First-principles data

Formula, Symmetry, Functional, Remark, Formation energy [eV per atom], observed
tetragonal Zr3NbN4, P4/mmm, r2SCAN+D3(BJ)-ATM, -, -1.78, -
cubic Ru2P, Fm-3m, PBE, -, -0.31, -
CSiGe2, P-4m2, PET-OMAD-S (machine-learned potential), -, 0.46, -
Hg2ZnS3, P3m1, r2SCAN, doubtful, -0.42, -
cubic Pt7Cu, Fm-3m, r2SCAN, -, -0.09, -
zircon (ZrSiO4), -, LDA, -, -3.56, "formation enthalpy = -2033.4 kJ/mol (zircon, 298 K)"
rhombohedral ZnHgSeTe, R3m, r2SCAN, doubtful: it includes the strain energy of another functional's geometry, -0.39, -
cubic ZrHf3N4, Pm-3m, PW91, -, -1.80, -
NaCl-type CdSe, -, MACE-MPA-0 (machine-learned potential), -, -0.49, "CdSe (α, P63mc): formation enthalpy = -136.6 kJ/mol (298.15 K, emf)"
tetragonal TlScSe2, I4/mcm, PET-OMAD-S (machine-learned potential), -, -1.07, -
trigonal GaB2P3, P3m1, PET-OMAD-S (machine-learned potential), -, -0.22, -
tetragonal TaCoCuAl, P4mm, PBE, -, -0.25, -
trigonal TiTa3Al2C2, P3m1, BLYP, doubtful: it includes the strain energy of another functional's geometry, -0.60, -
tetragonal HfRuNiSi2, I-4m2, PBEsol, -, -0.77, -
3R-CuGaO2, -, PBEsol, -, -1.41, -
cubic SbB3N4, P-43m, PET-OMAD-S (machine-learned potential), -, 0.20, -
trigonal InAlPSb, P3m1, r2SCAN, doubtful: it includes the strain energy of another functional's geometry, -0.34, -
cubic LiAu5, F-43m, r2SCAN, -, -0.14, -
trigonal WSiN2, P3m1, PET-OMAD-S (machine-learned potential), -, -0.70, -
cubic Ti3AlGe, Pm-3m, PBE, -, 0.26, -
tetragonal HfTiC2, P4/nmm, PBE, -, -0.88, -
trigonal TaMo2CN2, P3m1, PBE, doubtful: it includes the strain energy of another functional's geometry, -0.50, -
monoclinic B6Sb5As, Cm, PET-OMAD-S (machine-learned potential), -, 0.32, -
trigonal ZrNbSi, P3m1, PBEsol, -, -0.20, -
Nb2WCN2, P3m1, PET-MAD-S 1.6 (machine-learned potential), -, -0.89, -
Na4H3Cl, Pm-3m, PBEsol, -, -0.55, -
LiMgAs, F-43m, PET-OMat-S (machine-learned potential), -, -0.75, -
cubic Na4HCl3, Pm-3m, PET-OMAD-S (machine-learned potential), -, -1.39, -
PtAlCu2, I-4m2, r2SCAN, -, -0.51, -
rhombohedral NaNCO, R3m, PBE, -, -0.95, "formation enthalpy = -405 kJ/mol, or -1.05 eV/atom (298.15 K, critically evaluated thermochemical data)"
cubic TaAl, Pm-3m, PBE, -, 0.08, "TaAl (phase not stated): formation enthalpy = -19.2 kcal/mol, or -0.416 eV/atom (298 K)"
cubic NiMo, Pm-3m, PBE, -, 0.28, -